Calculated properties

| Compound | Symmetry | System | Functional | Remark | Result | expt. |
|---|---|---|---|---|---|---|
| B4AsP3 | Pmn21 | - | r2SCAN+rVV10 | - | calculated E_g^dir 1.30 eV | - |
| rhombohedral ZrAl | #166 | - | r2SCAN | - | E_form -0.5 eV/atom | ZrAl (Cmcm): formation enthalpy -106 kJ/mol, or -0.5493 eV/atom (Knudsen effusion) |
| orthorhombic CsAs2S3 | #44 | - | r2SCAN+rVV10 | - | E_form -0.6 eV/atom | - |
| GaTi4O3 | P-3m1 | (0001) surface | r2SCAN | - | specific surface energy 0.1 J/m^2 | - |
| cubic Rh2NiAl | #225 | - | r2SCAN | - | density ρ 9.39 g cm⁻³; signed distance to the hull of all other phases (positive above) 22 meV atom⁻¹; cohesive energy E_c 5.34 eV/atom; DOS at E_F 0.86 per eV per atom | - |
| triclinic Cu24AsSe9S2(001) slab | #1 | slab: large | RPBE | relaxed again to a volume 9% larger than its try's | E_ad of H using RPBE 0.67 eV; energy of adsorption of CO (GGA-RPBE) -0.42 eV; RPBE adsorption energy of H relative to that of CO 1.09 eV | - |
| monoclinic CsSiF5 | #5 | - | r2SCAN+rVV10 | - | density ρ 3.26 g cm⁻³; signed distance to the hull of all other phases (positive above) 45 meV atom⁻¹; cohesive energy E_c 4.84 eV/atom | - |
| hexagonal Hf7N | #194 | - | PBEsol | - | density ρ 13.66 g cm⁻³; signed distance to the hull of all other phases (positive above) 44 meV atom⁻¹; DOS at E_F 0.79 per eV per atom | - |
| orthorhombic LiAgF4 | #36 | - | r2SCAN+rVV10 | - | V/N 12 Å^3/atom | - |
| cubic Tb2CdTe4 | #227 | - | r2SCAN | - | shear elastic modulus 15 GPa; Young modulus 40 GPa | - |
| Mo3Be2 | P4/mbm | - | r2SCAN | - | V/N 12 Å^3/atom | - |
| ZrPtSn | F-43m | - | r2SCAN | - | density ρ 10.37 g cm⁻³; signed distance to the hull of all other phases (positive above) -267 meV atom⁻¹; cohesive energy E_c 6.03 eV/atom | - |
| Rb2PbSe3 | C2/m | - | r2SCAN+rVV10 | - | V/N 37 Å^3/atom | - |
| Bi2S3 | C2/m | (100) surface | r2SCAN+rVV10 | - | specific surface energy 0.2 J/m^2 | - |
| TiTa2CO2 | Amm2 | - | r2SCAN | - | E_form -1.7 eV/atom | - |
| cubic ZrVNi4(110) slab | #216 | - | r2SCAN | - | specific surface energy 2.4 J/m^2 | - |
| monoclinic Mo4AuGaN2 | #10 | - | r2SCAN | - | density ρ 10.80 g cm⁻³; cohesive energy E_c 5.05 eV/atom; DOS at E_F 0.393 per eV per atom | - |
| Ca2AuO2Cl | R-3m | - | r2SCAN | - | V/N 19 Å^3/atom | - |
| orthorhombic indium monoselenide (InSe) | #58 | - | r2SCAN | - | V/N 28 Å^3/atom | - |
| Hf4SiN2 | Cmcm | - | r2SCAN | - | bulk modulus K 201 GPa | - |
| monoclinic RbF·H2O | #8 | - | r2SCAN+rVV10 | - | shear elastic modulus 8 GPa; Young modulus 21 GPa | - |
| rhombohedral UHf3C4 | #166 | - | r2SCAN | - | shear elastic modulus 152 GPa; Young modulus 373 GPa | - |
| monoclinic Pb3Zr2TiO12(100) slab | #7 | - | band alignment in G0W0 (on r2SCAN's bands) | - | IP (G0W0) 8.78 eV; EA (G0W0, most stable surface) 7.14 eV | - |
| triclinic Na25ZrNb7O32 | #1 | - | r2SCAN | - | V/N 12 Å^3/atom | - |
| orthorhombic BaY2Sn2Se | #59 | - | r2SCAN+rVV10 | - | shear elastic modulus 32 GPa; Young modulus 81 GPa | - |
| CsCl-type RhIn | Pm-3m | - | r2SCAN+rVV10 | - | density ρ 11.12 g cm⁻³; signed distance to the hull of all other phases (positive above) -55 meV atom⁻¹; cohesive energy E_c 4.77 eV/atom; DOS at E_F 0.63 per eV per atom | - |
| Hf2GeAs3 | P-4m2 | - | r2SCAN | - | calculated E_g 0.0 eV | - |
| orthorhombic Tm2InTe | #63 | - | r2SCAN+rVV10 | - | V/N 27 Å^3/atom | - |
| tetragonal Th4ZrAgIn2(210) slab | #140 | - | r2SCAN | - | electron work function 3.6 eV | - |
| monoclinic CuCd3InS5 | #5 | - | r2SCAN | - | density ρ 4.74 g cm⁻³; signed distance to the hull of all other phases (positive above) 35 meV atom⁻¹; cohesive energy E_c 3.13 eV/atom | - |
| tetragonal Ba2Sc8In2Si2O3 | #139 | - | r2SCAN | - | V/N 20 Å^3/atom | - |
| cubic LiNi2Al | #225 | - | r2SCAN | - | maximum on-site magnetic moment 0.19 Bohr magnetons; μ_0M_s 0.08 T; abs(P(E_F)) 40 %; lowest energy among non-FM spin configurations, referenced to FM 5 meV per magnetic atom | - |